First-principles data

compound & space group & case & method & remark & calculated band gap E_g [eV] & experiment \\
\hline
niobium molybdenum fluoride (NbMoF6) & #123 & - & r2SCAN & - & 0.00 & - \\
sodium copper selenide (NaCu3Se2) & #166 & on the lattice of NaCu3Te2 & TASK & - & 0.82 & - \\
Ca4PBiS & #107 & at 1 GPa & HSE06 & - & 1.45 & - \\
FeGe2 & P4/mmm & spins alternating (110) planes & HSE06 & - & 0.00 & FeGe2 (I4/mcm): band gap = 0 eV (metallic, no gap) \\
NaLaNiCuAs2 & #187 & -0.8% biaxial strain in the (0001) plane & r2SCAN+SOC & - & 0.00 & - \\
ZnGa2Se4 (zinc selenogallate) & #227 & - & HSE06 & - & 1.35 & ZnGa2Se4 (phase not stated): band gap = 2.2 eV (298 K, approximate; structure uncertain) \\
In7NP6 & #119 & - & PBEsol & - & 0.18 & - \\
Zr-Ru compound Zr4Ru & #166 & - & PBEsol & - & 0.00 & - \\
Ca-Sn compound CaSn3 & #221 & - & PBEsol & - & 0.00 & - \\
Ga2AlN2P & #44 & - & revPBE0 & - & 1.87 & - \\
strontium lanthanum platinum phosphide (SrLaPt2P2) & #164 & +1% biaxial strain in the (0001) plane & r2SCAN & - & 0.00 & - \\
Ba-Sr-Mg-Ag compound BaSrMg2Ag2 & #63 & - & PBEsol & - & 0.00 & - \\
tetragonal tungsten monoboride & - & - & TM & - & 0.00 & band gap = 0 eV (a metal, no gap) \\
C18H10F3NO6S4 & #2 & at 1 GPa & HSE06+D3(BJ) & doubtful: the cell isn't fully relaxed & 1.79 & - \\
Zr2AuGa3 & R-3m & - & SOGGA11 & - & 0.00 & - \\
Ta-Mn compound Ta2Mn & #139 & - & rMS-RPBEl & - & 0.00 & - \\
VO2 (vanadium(IV) oxide) & #205 & on the lattice of SnO2 & HSE06 & doubtful & 1.12 & unstrained VO2 (monoclinic M1, P21/c): band gap = 0.6 eV \\
Bi2Si3O9 & #176 & at 8 GPa & r2SCAN & - & 4.20 & - \\
LuAlO3 (lutetium orthoaluminate) & #160 & - & HSE06 & - & 5.44 & - \\
rubidium sodium gold phosphide (Rb3NaAu2P2) & #6 & - & r2SCANh & - & 1.45 & - \\
ε-indium(II) selenide & - & +1.2% uniaxial strain along [11-20] & GW (G0W0 from HSE06) & - & 1.47 & unstrained InSe (P-6m2): band gap = 1.31 eV (4 K, near-band-edge photoluminescence peak) \\
InBi (indium monobismuthide) & #129 & -2.4% biaxial strain in the (100) plane & r2SCAN & - & 0.00 & - \\
C12H10P2Te2 & #1 & at 4 GPa & HSE06+D3(BJ) & - & 1.02 & - \\
In5Ga3P4As4 & #8 & +1.5% biaxial strain in the (010) plane & HSE06 & - & 0.80 & - \\